* GeSiO4 [Cmmm], +1.5% shear strain between [001] and [010]: DFT-r2SCAN static dielectric constant 12
* ditin trioxide [P21/c], constrained to the Pb2O3 lattice: DFT-PBEsol electron effective mass 1.00 electron masses
* VFe3Cd3O8 [C2/m]: PBE+U magnetic moment 0.2 μB per atom
* titanium disilicide [Immm]: DFT-PBEsol volume 14 Å³ per atom; vs experiment: TiSi2 (Fddd): volume 14.14 Å³/atom (diffraction)